Calculated properties

Formula; Symmetry; System; Theory; Formation energy [eV/atom]; experiment
YMoN3; Pna21, orthorhombic; -; r2SCAN meta-GGA; -1.1; -
pyrite-type PtAs2; -; -; DFT (PBE); -0.5; formation enthalpy = -176 kJ/mol (give or take 0.051, at 298 K, from decomposition pressures by torsion effusion)
Os2TiGe; Fm-3m; -; r2SCAN meta-GGA; -0.4; -
LaIr3Ga2; P6/mmm, hexagonal; -; r2SCAN meta-GGA; -0.7; -
MnCrO3; Cc; -; r2SCAN+rVV10; -2.3; -
V2P2O7; C2/m; -; r2SCAN+U; -2.5; -
LiMg2AlSe4; I-4, tetragonal; -; HSEsol; -1.3; -
double perovskite La2CoIrO6; -; -; PBE+U; -2.5; -
ordered Cs0.25Li0.75Cl; P-62c, hexagonal; -; r2SCAN meta-GGA; -2.1; -
SrPtIn2; Cmcm; -; r2SCAN meta-GGA; -0.8; -
Rb2TiTeS2; C2/m, monoclinic; -; HSEsol; -1.3; -
BaAgSe2; C2/m; -; HSEsol; -1.2; -
Ti5GeSb2; I4/mcm, tetragonal; -; r2SCAN meta-GGA; -0.7; -
TlBiFe2O5; P4/mmm; -; r2SCAN+rVV10; -1.4; -
Li5Ta3S10; C2/m; no spin; r2SCAN meta-GGA; -1.3; -
MnFe3B4; Pm, monoclinic; -; DFT (PBE); -0.4; -
Mn2FeCl6; Pnnm, orthorhombic; -; r2SCAN meta-GGA; -1.4; -
CoIBr; Pna21, orthorhombic; -; r2SCAN meta-GGA; -0.5; -
U2AlC2; R-3m, rhombohedral; -; r2SCAN meta-GGA; -0.3; -
Sr3HfNb2O9; C2/c; -; r2SCAN meta-GGA; -3.3; -
As; P-3m1; -; r2SCAN meta-GGA; 0.0; As (yellow): formation enthalpy = 14.6 kJ/mol (relative to grey arsenic)
YbPt; Pm-3m; -; r2SCAN meta-GGA; -1.2; -
NaLiCO3; P-6, hexagonal; -; HSE06 hybrid DFT; -1.9; -
LaHf4Zn8; P6/mmm, hexagonal; -; r2SCAN meta-GGA; -0.3; -
Pt2MnAl; Fm-3m, cubic; -; r2SCAN meta-GGA; -0.9; -
Rh3Si; Pnma, orthorhombic; -; r2SCAN meta-GGA; -0.5; -
Y2UO5; R-3m, rhombohedral; -; r2SCAN meta-GGA; -3.7; -
UNiSi3; Cmmm, orthorhombic; -; r2SCAN meta-GGA; -0.5; -
ScAlO3; R3c, rhombohedral; -; HSE06 hybrid DFT; -3.4; -
Dy2Ga5Al2Ge5; P1; -; DFT (PBEsol); -0.2; -
WOBr2; Immm; -; r2SCAN+U+rVV10; -1.1; WOBr2 (phase not stated): formation enthalpy = -557.3 kJ/mol, or -1.444 eV/atom (single crystal)
V3O4; Fdd2; -; r2SCAN+U; -2.4; -